According to r²SCAN, NaLi<sub>3</sub>Ca<sub>4</sub>Tl<sub>4</sub>Sn<sub>4</sub> (No. 215) has a volume of 26 Å3/atom.
According to MACE-MPA-0 (machine-learned potential), CsKCuBrCl<sub>6</sub> (No. 119) has a volume of 32 Å3/atom.
According to GGA-PBEsol, tin cadmium sulfide (SnCdS<sub>2</sub>) (No. 164) has a volume of 22 Å3/atom.
According to r²SCAN, Cu<sub>6</sub>BiAsTe<sub>8</sub> (No. 38) has a volume of 28 Å3/atom.
In experiments on KHO (P21/c), the volume is 14.04 Å³/atom (diffraction). According to r²SCAN, KHO (No. 14) has a volume of 14 Å3/atom.
At the GGA-PBEsol level, intermetallic Pd<sub>6</sub>NiAl<sub>2</sub> (No. 69) shows a volume of 14 Å3/atom.
In experiments on K2HgCl4 (Pnma), the volume is 30.60 Å³/atom (diffraction). According to HSE06, potassium mercury chloride (K<sub>2</sub>HgCl<sub>4</sub>) (No. 12) has a volume of 30 Å3/atom.
According to PET-OMAD-S (machine-learned potential), intermetallic PtAg<sub>5</sub> (No. 12) has a volume of 16 Å3/atom.
According to r2SCAN+D3(BJ), Bi<sub>8</sub>Te<sub>9</sub>S<sub>3</sub> (No. 6) has a volume of 33 Å3/atom.
According to SevenNet-l3i5 (machine-learned potential), CsFeI<sub>2</sub>Br (No. 12) (remark: doubtful: it relaxed to a cell whose proportions differ from the given one's by over 8%) has a volume of 47 Å3/atom.
At the r²SCAN level, intermetallic CaPdCuGa (No. 160) shows a volume of 20 Å3/atom.
At the rev-vdW-DF2 level, AsP<sub>5</sub> (No. 8) shows a volume of 20 Å3/atom.
According to GGA-PBEsol, Y<sub>4</sub>BiP<sub>3</sub>S<sub>4</sub> (No. 121) has a volume of 20 Å3/atom.
At the r²SCAN level, yttrium rhodium silicide (Y<sub>2</sub>RhSi<sub>2</sub>) (No. 127) shows a volume of 19 Å3/atom.
According to SOGGA11, In<sub>3</sub>Al<sub>2</sub>BAs<sub>6</sub> (No. 8) has a volume of 24 Å3/atom.
As measured, KTlCl4 (I41/a) has a volume of 30.33 Å³/atom (diffraction). According to PET-OMAD-S (machine-learned potential), KTlCl4 (I41/a) has a volume of 30 Å3/atom.
According to PET-OMat-S (machine-learned potential), intermetallic Sc<sub>3</sub>Pt<sub>2</sub>In (No. 123) has a volume of 20 Å3/atom.
According to PET-MAD-S 1.6 (machine-learned potential), zirconium indium nitride (ZrInN<sub>2</sub>) (No. 129) has a volume of 12 Å3/atom.
At the GGA-PBEsol level, BaSr<sub>2</sub>Fe<sub>2</sub>PbO<sub>9</sub> (No. 164) shows a volume of 13 Å3/atom.
According to r²SCAN, intermetallic PtNi<sub>5</sub>Al<sub>6</sub> (No. 65) has a volume of 12 Å3/atom.
At the r²SCAN level, intermetallic Ti<sub>4</sub>Mo (No. 87) shows a volume of 17 Å3/atom.
At the r2SCAN+D3(BJ) level, HfTe3 (P21/m) shows a volume of 29 Å3/atom.
Experiment gives Nb3Pt (Pm-3n) a volume of 17.16 Å³/atom (diffraction). According to SevenNet-0 (machine-learned potential), A15 Nb<sub>3</sub>Pt (No. 223) has a volume of 18 Å3/atom.
At the HSE06 level, Al<sub>3</sub>PAs<sub>2</sub> (No. 36) shows a volume of 22 Å3/atom.